Q: What does DFT-PBE give for the (11$\bar{2}$0) surface plane of rhombohedral Y$_2$ScGaN$_4$ (space group R3m, no. 160) (film 6.6 angstroms in thickness)?
A: The IP is 3.34 eV.

Q: What does DFT-r2SCAN give for an isolated sheet of MoSeTe (remark: doubtful)?
A: The IP is 5.15 eV.

Task: estimate the rVV10 result for an isolated sheet of 1T-Sc$_2$CCl$_2$ (N = 2 layers).
Answer: IP 6.08 eV

Task: estimate the DFT-PBEsol result for the (11-20) surface of In2Ga2As3Sb (space group R3m) (8.5 Å film).
Answer: IP 4.86 eV

Task: estimate the HSE06@PBE result for the (100) surface plane of orthorhombic Al$_3$B$_2$P$_5$ (space group Imm2, no. 44) (film 3.6 angstroms in thickness).
Answer: IP 6.10 eV

Task: estimate the DFT (LDA) result for the (11-20) surface of alpha-GeTe (space group R3m) (8.3 Å film).
Answer: IP 4.72 eV

Q: What does optB88-vdW give for a (10-10) film of GaAl5N6 (about 9 Å thick ({11-20} on the underlying hexagonal axes), with Sc for the outermost Al)?
A: The IP is 4.09 eV.

Task: estimate the DFT-PBE result for the (110) surface plane of orthorhombic SrCa$_2$F$_6$ (space group Immm, no. 71) (film 6.5 angstroms in thickness).
Answer: IP 7.83 eV

Q: What does DFT (LDA) give for a sheet of BiSbSeTe2 (space group C2/m) (1 layer)?
A: The IP is 5.19 eV.

Task: estimate the DFT-PBEsol result for the (110) surface of AlSb (space group F-43m) (4.4 Å film).
Answer: IP 5.20 eV
When the (110) surface of AlSb (F-43m) is measured, the ionisation energy is 5.22 eV ((110) face).

Task: estimate the PW91 result for the (10$\bar{1}$0) surface plane of alpha-BeO (film 11.7 angstroms in thickness).
Answer: IP 7.10 eV

Q: What does DFT-PBEsol give for the (100) surface plane of tetragonal BiSi$_2$NbO$_8$ (space group I$\bar{4}$m2, no. 119) (film 6.8 angstroms in thickness)?
A: The IP is 6.64 eV.

Task: estimate the PBE0@PBE result for a (110) slab of CsCl (approx. thickness 8 Å, Rb instead of the outermost Cs).
Answer: IP 7.02 eV

Task: estimate the DFT-PBE result for the (11$\bar{2}$0) surface plane of rhombohedral GaAl$_4$As$_5$ (space group R3m, no. 160) (film 4.1 angstroms in thickness).
Answer: IP 5.54 eV

Q: What does DFT-r2SCAN give for the (110) surface plane of tetragonal NaLiCl$_2$ (space group P4/mmm, no. 123) (film 5.4 angstroms in thickness)?
A: The IP is 7.28 eV.

Task: estimate the DFT-PBE result for the (001) surface plane of monoclinic BiS$_2$ (space group C2/m, no. 12) (film 13.2 angstroms in thickness).
Answer: IP 5.07 eV

Task: estimate the DFT-PBE result for the (11$\bar{2}$0) surface plane of rhombohedral Al$_5$P$_3$Sb$_2$ (space group R3m, no. 160) (film 8.2 angstroms in thickness).
Answer: IP 5.12 eV

Q: What does HSE06+D4 give for the (100) surface plane of monoclinic Mg$_3$Zn$_2$O$_5$ (space group C2/m, no. 12) (film 4.3 angstroms in thickness)?
A: The IP is 5.53 eV.

Task: estimate the RPBE result for the (10-10) surface of wurtzite AlN (space group P63mc) (8.1 Å film).
Answer: IP 5.50 eV
Experimentally, AlN (P63mc) has an ionisation energy of 9.5 eV (air-exposed epitaxial film, unchanged after sputter and anneal, synchrotron ARUPS).

Q: What does DFT-PBE give for a (010) slab of HfZrO$_4$ (ca. 10 Å thick, in the ordered crystal's own setting, outermost O sites occupied by S)?
A: The IP is 6.99 eV.

Task: estimate the RPBE result for the (010) surface plane of orthorhombic In$_2$AlP$_2$As (space group Imm2, no. 44) (film 12.4 angstroms in thickness).
Answer: IP 5.10 eV

Task: estimate the DFT-PBEsol result for the (010) surface plane of monoclinic Bi$_4$S$_3$Te$_3$ (space group Cm, no. 8) (film 4.2 angstroms in thickness).
Answer: IP 4.87 eV

Q: What does DFT-PBE give for the (100) surface plane of orthorhombic BAlN$_2$ (space group Pmn2$_1$, no. 31) (film 12.7 angstroms in thickness)?
A: The IP is 5.00 eV.

Q: What does DFT-PBE give for the (010) surface plane of monoclinic ZrO$_2$ (film 10.5 angstroms in thickness)?
A: The IP is 3.65 eV.

Q: What does RPBE give for the (11$\bar{2}$0) surface plane of rhombohedral In$_4$AlAs$_5$ (space group R3m, no. 160) (film 6.5 angstroms in thickness)?
A: The IP is 4.83 eV.

Task: estimate the DFT-PBEsol result for the (010) surface of Al3PAsSb (space group Cm) (4.1 Å film).
Answer: IP 5.58 eV

Task: estimate the RPBE+D3 result for the (11$\bar{2}$0) surface plane of wurtzite CdTe (space group P6$_3$mc, no. 186) (film 11.7 angstroms in thickness).
Answer: IP 5.31 eV
As measured, CdTe (F-43m) has an ionisation energy of 5.9 eV (photoemission threshold).

Task: estimate the DFT (LDA) result for an isolated sheet of GeSe.
Answer: IP 4.39 eV

Q: What does PBE+D4 give for the (10$\bar{1}$0) surface plane of cadmoselite (CdSe) (film 11.2 angstroms in thickness)?
A: The IP is 5.74 eV.
Measurements on CdSe (P63mc) find an ionisation energy of 6.65 eV.

Task: estimate the DFT-PBEsol result for the (11$\bar{2}$0) surface plane of rhombohedral Pb$_2$SSe (space group R$\bar{3}$m, no. 166) (film 10.8 angstroms in thickness).
Answer: IP 4.50 eV

Q: What does r2SCAN+D3(BJ) give for an isolated sheet of stibnite Sb$_2$S$_3$ (space group Pnma, no. 62) (N = 2 layers)?
A: The IP is 5.61 eV.

Task: estimate the DFT-PBEsol result for the (001) surface plane of tetragonal ZrSnO$_4$ (space group I4$_1$/amd, no. 141) (film 3.4 angstroms in thickness).
Answer: IP 6.35 eV